Task: estimate the PET-OMat-S (machine-learned potential) result for intermetallic TaTiW<sub>2</sub> in Pm-3m.
Answer: volume 16.6 Å³ per atom

Q: What does r2SCAN give for Ti3AuIn2 in P4/mmm (-3% biaxial strain in the (001) plane) (remark: doubtful)?
A: The energy relative to the unstrained cell is 16.51 meV/atom.

Q: What does rev-vdW-DF2 give for Ni3GeTe2 in P63/mmc?
A: The density of states within about 0.4 eV of the Fermi level is 0.595 states/eV per atom.

Task: estimate the HSE06 result for intermetallic Mn<sub>2</sub>Fe<sub>2</sub>Pd<sub>3</sub> in Imm2 (+2.25% shear, axes [100] and [010]).
Answer: calculated band gap 0.00 eV

Q: What does r2SCAN give for eta-uranium trioxide (+5.4% shear, axes [100] and [010]) (remark: without LO-TO splitting)?
A: The highest zone-center phonon is 802 cm⁻¹.

Q: What does revM06 give for B8 barium oxide (biaxial ε<sub>∥</sub> = -0.8%, (11-20) plane)?
A: The calculated smallest direct gap is 5.418 eV and the median energy of the optical transitions is 11.06 eV.
Measurements on unstrained BaO (NaCl type, Fm-3m) find a smallest direct gap of 3.98 eV (single crystal, 2 K, direct gap at X point).

Task: estimate the r2SCAN result for AgBC4N4 in P-43m (-0.8% uniaxial strain along [001]).
Answer: electron effective mass 2.57 electron masses

Task: estimate the r2SCAN result for CaMn2As2 in P4/nmm (remark: not the ground state).
Answer: density 4.815 g/cm³, mean distance to the nearest neighbour 2.696 Å, lattice constant a 4.525 Å, lattice constant c 10.10 Å and mean distance from the Mn site to its first shell of neighbours 2.588 Å

Task: estimate the HSE06+D3 result for C<sub>2</sub>H<sub>6</sub>Hg in P2<sub>1</sub>/c (cell parameters taken from C<sub>2</sub>H<sub>6</sub>Zn).
Answer: mean distance to the nearest neighbour 1.201 Å and mean distance from the Hg site to its 2 nearest neighbours 2.097 Å

Q: What does B1WC give for tin(II) oxalate in C2/c?
A: The calculated band gap is 3.72 eV.

Q: What does r2SCAN+D3(BJ) give for C<sub>6</sub>H<sub>6</sub>N<sub>2</sub>O<sub>2</sub>S in P-1?
A: The volume is 10.2 Å³ per atom.
When it is measured, the volume is 10.93 Å³/atom (293 K, diffraction).

Q: What does PBEsol give for SrCuSeF in P4/nmm (biaxial ε<sub>∥</sub> = +0.75%, (001) plane)?
A: The median energy of the optical transitions is 5.080 eV, the energy relative to the unstrained cell is 0.528 meV/atom and the mean in-plane stress, positive in tension is 0.762 GPa.

Q: What does LDA give for YScN<sub>2</sub> (yttrium scandium nitride) in R-3m?
A: The energy relative to the C2 order is -9.626 meV/atom.

Task: estimate the PET-MAD-S 1.6 (machine-learned potential) result for MgBeCd<sub>2</sub>Te<sub>4</sub> (magnesium beryllium cadmium telluride) in P3m1.
Answer: volume 31.6 Å³ per atom

Task: estimate the HLE16 result for Ba3As2S8 in P-3m1.
Answer: extinction coefficient at 193 nm 1.894 and long-wavelength refractive index (mean over directions) 2.071

Task: estimate the vdW-DF result for Zn<sub>8</sub>SeTe<sub>7</sub> in Pmm2.
Answer: electron effective mass 0.10 electron masses

Q: What does PBEsol give for Ti5Fe3 in Cmmm?
A: The volume is 13.2 Å³ per atom.

Task: estimate the HSE06 result for MgCd<sub>3</sub>Zn<sub>2</sub>Se<sub>6</sub> (magnesium cadmium zinc selenide) in P3m1.
Answer: volume 26.6 Å³ per atom

Task: estimate the PBEsol result for Pd<sub>3</sub>B<sub>2</sub> (palladium boride) in Imma.
Answer: density of states within about 0.2 eV of the Fermi level 0.287 states/eV per atom

Q: What does r2SCAN give for intermetallic Hf<sub>4</sub>Pt<sub>3</sub>Au in Pm?
A: The formation energy is -1.05 eV per atom.

Task: estimate the PBEsol result for intermetallic Eu<sub>2</sub>Zn<sub>7</sub>Al in P-4m2.
Answer: lattice constant a 4.177 Å, lattice constant c 10.62 Å, density 7.065 g/cm³, mean distance to the nearest neighbour 2.633 Å, shortest distance from Al to its first shell of neighbours 2.547 Å and longest distance from Al to its first shell of neighbours 2.547 Å

Q: What does PET-OMAD-S (machine-learned potential) give for TaRuGe (tantalum ruthenium germanide) in P-6m2?
A: The formation energy is -0.37 eV per atom.

Q: What does HSE06 give for K<sub>2</sub>CdCl<sub>4</sub> (potassium cadmium chloride) in C2/m (remark: doubtful: it includes the strain energy of another functional's geometry)?
A: The formation energy is -1.69 eV per atom.

Task: estimate the r2SCAN+D3(BJ) result for CdTe in R-3m.
Answer: elastic constant C13 10.02 GPa, elastic constant C33 24.98 GPa, elastic constant C44 8.85 GPa and Poisson's ratio (Hill average) 0.279
As measured, CdTe (zincblende, F-43m) has a Poisson's ratio of 0.41.